Calculated properties

Q: What does PBE+D3(BJ) give for a nanosheet of PbCdTe2 (space group #160) (number of layers: 3) (remark: doubtful)?
A: The ionization potential (IP) is 5.45 eV.

Task: estimate the PET-OMat-S (machine-learned potential) result for a neutral Sn vacancy defect (7-fold site) in Ni3PSn2Cl (space group #160) (28-atom supercell, elemental reference states).
Answer: E_form 1.20 eV

Task: estimate the DFT-PBE result for the (100) facet of RuNiSi4 (space group #12) (6.2-Å-thick slab).
Answer: calculated band gap 0.00 eV

Experiment gives GeO2 (P42/mnm) a formation enthalpy of -580.1 kJ/mol (298.15 K).
Q: What does MACE-MPA-0+D3(BJ) (machine-learned potential) give for rutile germanium dioxide?
A: The formation energy is -1.89 eV atom⁻¹.

Q: What does DFT-PBE give for W3Al2MoN6 (space group #8)?
A: The formation energy is -0.45 eV atom⁻¹.

Task: estimate the DFT-PBE result for the (010) facet of CoNiGe2 (space group #26) (17.9-Å-thick slab).
Answer: surface energy 1.79 J/m2

As measured, Rb2SnCl6 (Fm-3m) has a volume of 28.94 Å³/atom (diffraction).
Task: estimate the DFT-PBEsol result for vacancy-ordered double perovskite rubidium hexachlorostannate.
Answer: cell volume per atom 28.5 A^3/atom

Q: What does DFT-PBE give for the (010) facet of Ti2HfCN2 (space group #71) (6.7-Å-thick slab)?
A: The mean distance to the closest neighbouring atom is 2.137 Å, the height difference between the highest and lowest nuclei in the film is 4.533 Å and the shortest nearest-neighbor distance is 2.056 Å.

Task: estimate the DFT (LDA) result for a sheet of 3R-MoSe2 (space group R3m) (1 layer).
Answer: average electron effective mass 0.55 m_e

Task: estimate the DFT-PBEsol result for the (0001) facet of hcp cobalt (9.9-Å-thick slab).
Answer: density of states N(E) averaged over approximately E_F ± 0.2 eV 0.948 states/eV per atom, DOS spin polarization near E_F -67.32 % and largest single-site spin moment (m_max) 1.698 μB

Q: What does rev-vdW-DF2 give for AlInSb2 (space group P-4m2) (remark: doubtful: it includes the strain energy of another functional's geometry)?
A: The InSb–AlSb mixing energy (F-43m endmembers as reference) is 9.038 meV per atom.

Task: estimate the PET-MAD-S 1.6 (machine-learned potential) result for HfGeSi4N8 (space group #82).
Answer: elastic Debye temperature θ_D 619.8 K

Q: What does DFT (LDA) give for a substitutional Ge impurity at the P site in BaAl2P2 (space group #194) (25% Ge substitution)?
A: The density of states N(E) averaged over approximately E_F ± 0.4 eV is 0.301 states/eV per atom.

Q: What does DFT-PBEsol give for Cu4ZrPd3 (space group Im-3m)?
A: The cell volume per atom is 13.8 A^3/atom.

Q: What does DFT-PBEsol give for a substitutional Sn impurity at the Cr site in chromium dihydride (space group #225) (site fraction 1/8) (remark: not the ground state)?
A: The density of states N(E) averaged over approximately E_F ± 0.4 eV is 0.446 states/eV per atom, the DOS spin polarization near E_F is 33.91 %, the net spin magnetization integrated over the cell is 18.99 μB and the largest single-site spin moment (m_max) is 2.608 μB.

Q: What does DFT-PBE give for a substitutional Pb impurity at the In site in CuAu-type InGaP2 (site fraction 1/8)?
A: The lattice parameter a is 4.053 Å, the unit-cell edge length c is 5.804 Å, the average bond length at the dopant site (4 nearest neighbors) is 2.693 Å and the volumetric strain based on volume per atom is 1.558 %.

Task: estimate the B3LYP result for Ge3Si3N8 (space group #174).
Answer: calculated width of the largest electronic gap close to E_F 5.212 eV and calculated occupied-unoccupied gap 5.212 eV

Q: What does DFT-r2SCAN give for a substitutional vanadium impurity at the Ta site in TaRu3 (space group #221) (site fraction 1/8)?
A: The density of states N(E) averaged over approximately E_F ± 0.4 eV is 1.045 states/eV per atom.

Task: estimate the DFT-PBEsol result for a neutral Nb vacancy defect in YNbB4 (space group #47) (24-atom supercell, elemental reference states).
Answer: E_form 5.43 eV

Q: What does PET-OMat-S (machine-learned potential) give for the (010) facet of AuCu3Sn4 (space group #12) (8.5-Å-thick slab)?
A: The surface energy is 0.74 J/m2.

Task: estimate the PBE+D3(BJ) result for Cl substituting for O (site 2 of 3) in SnSi2O6 (space group C2) (1 in 24) (remark: doubtful: it includes the strain energy of another functional's geometry).
Answer: substitution energy 4.38 eV

Task: estimate the DFT-r2SCAN result for a nanosheet of W2Zr2S6TeSe (remark: doubtful).
Answer: WF 5.64 eV

Task: estimate the DFT-PBE result for the (110) facet of B2 CoFe (8.0-Å-thick slab).
Answer: mean distance to the closest neighbouring atom 2.417 Å, height difference between the highest and lowest nuclei in the film 6.067 Å and shortest nearest-neighbor distance 2.369 Å

In the lab, La2O3 (P-3m1) shows a band gap of 6.0 eV (indirect, approximate).
Task: estimate the DFT-PBEsol result for A-lanthanum oxide.
Answer: calculated width of the largest electronic gap close to E_F 3.779 eV and calculated occupied-unoccupied gap 3.779 eV

Q: What does PBE+rVV10L give for the (111) facet of yttrium hexaboride (space group #221) (11.7-Å-thick slab)?
A: The density of states N(E) averaged over approximately E_F ± 0.2 eV is 0.118 states/eV per atom.

Q: What does DFT (LDA) give for InGa2Al3N6 (space group Cm)?
A: The average electron effective mass is 0.24 m_e.

Task: estimate the DFT-PBEsol result for the (001) surface of MgCuAl2 (space group Cmcm) (3.5 Å film).
Answer: density of states N(E) averaged over approximately E_F ± 0.2 eV 0.769 states/eV per atom

Task: estimate the PBE+D3(BJ) result for the (110) facet of zinc-blende SnGe (hydrogen-terminated film, 10.8 Å thick).
Answer: calculated band gap 0.52 eV

Q: What does DFT-PBEsol give for the (11-20) facet of Cd2PI (space group #156) (6.5-Å-thick slab)?
A: The calculated band gap is 1.54 eV.

Q: What does HSE03 give for a nanosheet of GeSSe (space group #156) (1L)?
A: The calculated band gap is 0.56 eV.

Q: What does DFT-PBEsol give for a neutral Ag vacancy defect in AgCu2Al3 (space group #10) (calculated in a cell of 36 atoms)?
A: The density of states N(E) averaged over approximately E_F ± 0.4 eV is 0.327 states/eV per atom.

Task: estimate the SevenNet-0 (machine-learned potential) result for a neutral S vacancy defect (next to 1 Mo and 2 W) in a sheet of MoWS4 (36-atom supercell, elemental reference states).
Answer: E_form 2.70 eV